Calculated properties

Li5NbO5 in C2/c, #15, electrons as charge carriers | r2SCAN + SOC | absolute Seebeck coefficient S(T = 600 K) at doping level N = 1e+18 cm⁻³ -605 μV/K | absolute Seebeck coefficient S(T = 600 K) at doping level N = 1e+19 cm⁻³ -408 μV/K | absolute Seebeck coefficient S(T = 600 K) at doping level N = 1e+20 cm⁻³ -223 μV/K | absolute Seebeck coefficient S(T = 600 K) at doping level N = 1e+21 cm⁻³ -102 μV/K
CoFeMnSi in F-43m, #216 | DFT-r2SCAN | zero-point volume expansion 0.58 % of volume | equilibrium volume at 300 K 10.87 Å³ per atom | mass density at 300 K 7.55 g cm⁻³ | B_static 236 GPa | bulk modulus K at T = 0 K 230 GPa | bulk modulus K at T = 300 K 225 GPa
HfO3Sn in R-3, #148, at a temperature of 300 K | r2SCAN+rVV10 | 50% thermal conductivity accumulation frequency at 100 nm grain size 55 cm-1 | 90% thermal conductivity accumulation frequency at 100 nm grain size 131 cm-1
CaCu3Fe2Sb2O12 in Pn-3 | DFT-HSE06 | electronic part of the relative permittivity (ε_el) 4.82 | optical refractive index 2.20 | Δn 0.000 | below-gap reflectance 0.140 | electronic polarisability 28.3 Å³ per formula unit
rhombohedral AlLaO3 in R-3c, #167 | DFT-r2SCAN | main Raman peak position 152 cm-1 | percentage of the total Raman spectral area in the strongest line 92 | absolute Raman scattering efficiency of the strongest line 130 ×10⁻⁹ per cm per sr | Raman efficiency summed over all modes 140 ×10⁻⁹ per cm per sr | average electronic dielectric constant 4.40; vs lab value: electronic permittivity = 4.51 (perovskite, single crystal, FTIR reflectivity with factorized TO-LO fit)
δ-AlH3O3 | DFT-r2SCAN | maximum Pockels coefficient r_max 0.31 pm/V | (n³r)_max 1.40 pm/V | maximum electro-optic figure of merit n³r/ε (ε along the field) 0.21 pm/V
MgNiO4Sn in Imma, #74 | r2SCAN+U | calculated bandgap energy 2.17 eV
Cs2P2Si in Ibam, #72 | r2SCAN+rVV10 | mean vibrational wavenumber of the Cs sublattice 58 cm-1 | mean vibrational wavenumber of the Si sublattice 340 cm-1 | mean vibrational wavenumber of the P sublattice 242 cm-1
γ-CuTi in P4/nmm, #129, at a temperature of 300 K | DFT-r2SCAN (remark: metallic, and in good metals electrons carry most of the heat; the lattice part leaves out scattering by electrons, so may be too high) | electronic thermal conductivity κ_e at 300 K estimated using the Wiedemann-Franz law 39 W/m-K | lattice contribution to the thermal conductivity 11 W/m-K | phonon thermal conductivity of the isotopically pure crystal 11 W/m-K | κ_ph with boundary scattering for 100 nm grains 8.2 W/m-K | thermal diffusivity of the lattice 4.0 mm²/s | constant-volume volumetric heat capacity ρc_v 2.72 MJ/(m³ K) | heat-capacity-weighted anharmonic linewidth (% of frequency) 1.1
RhSiY in Pnma, #62 | DFT-r2SCAN | (1/ρ)(dρ/dT) at 300 K 0.37 % per K | 77 K resistivity 8.0 μΩ-cm | resistivity of a 8 nm nanowire along the most favorable of the three axes at 300 K 48 μΩ-cm | current-weighted electron mean free path at 300 K 4.9 nm | Drude relaxation time at 300 K 11 fs | electronic thermal conductivity κ_e at 300 K estimated using the Wiedemann-Franz law 14 W/m-K
KNd2NbO6 in C2/m, at 300 K | DFT-r2SCAN | 100 × F_cubic/F_harmonic at classical thermal displacements 15 | percentage share of four-phonon interactions in the scattering of heat-conducting phonons 4 | percentage contribution of tunneling to thermal conductivity 10
wurtz-kesterite GeLi2Se4Zn, at a temperature of 300 K | DFT-r2SCAN | 50% thermal conductivity accumulation frequency 33 cm-1 | 90% thermal conductivity accumulation frequency 69 cm-1